Computed values

We ran r²SCAN+rVV10 on Cr2GeTe3 (P21/m) and found that its volume is 24.6 Å^3/atom.

We ran r²SCAN on AgIrS2 (P21/m) and found that its mass per unit volume is 7.70 g/cm^3 and its formation energy with respect to competing phases is 0 meV/atom.

When a Ba1 Nb1 O6 Ru1 Sr1(11-20) slab (No. 194) is calculated with r²SCAN, the specific surface energy is 1.32 J m⁻².

When the (104) surface of Fe3RhAl4 (P4/mmm) is calculated with r²SCAN, the specific surface energy is 2.11 J m⁻².

When Fe2 Nb1 P1 Sc1 Si1 (No. 129) is calculated with r²SCAN, the formation enthalpy is -0.79 eV/atom.

We ran r²SCAN on Sr2Cu3Co2N3 (Pmmm) and found that its mass per unit volume is 5.51 g/cm^3, its formation energy with respect to competing phases is 134 meV/atom, its cohesion energy is 4.15 eV/atom and its density of states at the Fermi level is 0.31 per eV per atom.

When Cu1 O8 P2 Sr2 (No. 12) is calculated with r²SCAN+U, the mass per unit volume is 3.85 g/cm^3 and the formation energy with respect to competing phases is -9 meV/atom.

When Co1 O6 Ru1 Zr1 (No. 33) is calculated with r²SCAN+U, the mass per unit volume is 6.25 g/cm^3 and the formation energy with respect to competing phases is 45 meV/atom.

When I5 Li2 Rb3 (No. 62) is calculated with HSE06, the computed energy gap is 4.45 eV.

We ran r²SCAN on an As4 Ga7 Ge1 Ni12(001) slab (No. 1) (no spin) and found that its specific surface energy is 1.35 J m⁻².

Experiment gives InN (P63mc) a volume of 15.39 Å³/atom (diffraction). When rock-salt indium nitride (No. 225) is calculated with r²SCAN, the volume is 12.6 Å^3/atom.

We ran HSE06 on Zn7Be5Si6O24 (P1) and found that its formation enthalpy is -2.45 eV/atom.

When La2CuTiO6 (C2/c) is calculated with HSE06, the highest magnetic moment on any atom is 0.68 μB, the μ_0M is 0.00 T and the ferromagnetic stabilization energy relative to the lowest competing magnetic order is -125 meV per magnetic atom.

When Ca1 O5 Pt2 (No. 2) (no spin) is calculated with r²SCAN, the formation enthalpy is -1.32 eV/atom.

We ran r²SCAN on Bi1 Ca2 Cl1 (No. 194) and found that its formation enthalpy is -1.53 eV/atom.

We ran LAK on Au1 Ca2 O6 Ru1 (No. 74) (remark: the magnetic order is undecided) and found that its magnetic moment is 0.30 μB per atom.

We ran r²SCAN on B5 C2 (No. 41) and found that its volume is 7.0 Å^3/atom.

When Se4 Zr1 (No. 124) is calculated with r²SCAN+rVV10, the volume is 24.5 Å^3/atom.

When LaFe3O6 (Iba2) is calculated with HSE06, the computed energy gap is 3.20 eV.

We ran r²SCAN+U+rVV10 on Fe1 O6 Sb3 (No. 2) and found that its magnetic moment is 0.00 μB per atom.

We ran r²SCAN on the (311) surface of ScMgCu4 (F-43m) and found that its specific surface energy is 1.59 J m⁻².

We ran HSE06 on Al2 Be1 Mn1 O6 (No. 14) and found that its magnetic moment is 0.00 μB per atom.

We ran r²SCAN on Ga1 Ni2 Ta3 (No. 2) and found that its formation enthalpy is -0.33 eV/atom.

We ran optB86b-vdW on CHF3 (No. 160) and found that its computed energy gap is 8.89 eV.